{"formula": "LiNbO3-type ZnGeO3", "sg": "R3c", "case": "-0.8% biaxial strain in the (11-20) plane", "xc": "HSE06 hybrid DFT", "computed VBM–CBM gap [eV]": 3.75}
{"formula": "AlGaO3", "sg": "C2/c", "xc": "SCAN", "computed VBM–CBM gap [eV]": 3.67, "observed": "AlGaO3 (alloy, R-3c): band gap 6.45 eV (film, XPS energy-loss onset)"}
{"formula": "Al8N3As4Sb", "sg": "P3m1", "case": "on the lattice of Ga8N3As4Sb", "xc": "DFT (PBEsol)", "computed VBM–CBM gap [eV]": 0.00}
{"formula": "V2Ti2O7", "sg": "Fd-3m", "xc": "rSCAN", "computed VBM–CBM gap [eV]": 0.79}
{"formula": "Sc2Ga4AlInO12", "sg": "C2", "xc": "DFT (PBEsol)", "computed VBM–CBM gap [eV]": 2.72}
{"formula": "GeSb4S7", "sg": "P-3m1", "case": "+1.5% biaxial strain in the (0001) plane", "xc": "DFT-LDA", "computed VBM–CBM gap [eV]": 0.24}
{"formula": "CrInO4", "sg": "P-3m1", "case": "on the lattice of MoInO4", "xc": "DD-r²SCANH", "computed VBM–CBM gap [eV]": 4.80}
{"formula": "Na2Hg2CaBi2", "sg": "R-3m", "case": "-2% biaxial strain in the (0001) plane", "xc": "HSE06 hybrid DFT", "computed VBM–CBM gap [eV]": 0.00}
{"formula": "Ti3MoCo2Si2Ge", "sg": "Amm2", "xc": "DFT (PBEsol)", "computed VBM–CBM gap [eV]": 0.00}
{"formula": "SO2", "sg": "Aea2", "case": "+0.8% uniaxial strain along [100]", "xc": "DFT-LDA", "computed VBM–CBM gap [eV]": 2.84}
{"formula": "HfFeBC", "sg": "P4/nmm", "case": "+4.5% biaxial strain in the (001) plane", "xc": "DFT (PBEsol)", "remark": "not the ground state", "computed VBM–CBM gap [eV]": 0.00}
{"formula": "Rh4Ni3PtGe4", "sg": "P-43m", "xc": "AM05", "computed VBM–CBM gap [eV]": 0.00}
{"formula": "Ti5VAlC3", "sg": "R3m", "xc": "r2SCAN meta-GGA", "computed VBM–CBM gap [eV]": 0.00}
{"formula": "MgHgZn3S5", "sg": "Imm2", "case": "on the lattice of MgHgZn3Se5", "xc": "DFT (PBEsol)", "computed VBM–CBM gap [eV]": 0.91}
{"formula": "Pb4Sn3S7", "sg": "Imm2", "xc": "HSE06 hybrid DFT", "computed VBM–CBM gap [eV]": 0.22}
{"formula": "Nb3TeS5", "sg": "P31m", "xc": "HSE06+D3(BJ)", "computed VBM–CBM gap [eV]": 0.00}
{"formula": "Ti2N2S", "sg": "Cmc2_1", "case": "+1% uniaxial strain along [001]", "xc": "GW (G0W0 from r²SCAN)", "remark": "doubtful: the step to a band edge, which was taken from another method's bands, may not hold here", "computed VBM–CBM gap [eV]": 2.66}
{"formula": "CaVIrGe2", "sg": "I-4m2", "xc": "DFT (PBEsol)", "computed VBM–CBM gap [eV]": 0.00}
{"formula": "Hf8Mo", "sg": "I4/mmm", "xc": "DFT (PBEsol)", "computed VBM–CBM gap [eV]": 0.00}
{"formula": "TaIr3Al2", "sg": "P6_3/mmc", "xc": "HSE06 hybrid DFT", "computed VBM–CBM gap [eV]": 0.00}
{"formula": "Ru2CoPt4Ag", "sg": "P4/mmm", "xc": "HISS", "computed VBM–CBM gap [eV]": 0.00}
{"formula": "Ti8Co", "sg": "I4/mmm", "case": "at 12 GPa", "xc": "DFT-LDA", "computed VBM–CBM gap [eV]": 0.00}
{"formula": "BaMgAg2P2O8", "sg": "P-3", "xc": "WC", "computed VBM–CBM gap [eV]": 2.36}
{"formula": "Mo2Nb2CN", "sg": "P3m1", "xc": "r2SCAN meta-GGA", "computed VBM–CBM gap [eV]": 0.00}